## MnP-type PtGe [Pnma], -1% uniaxial strain along [010]
PET-OMAD-S (machine-learned potential) results
volume: 16 Å³/atom
measured: unstrained PtGe (Pnma): volume = 16.14 Å³/atom (diffraction)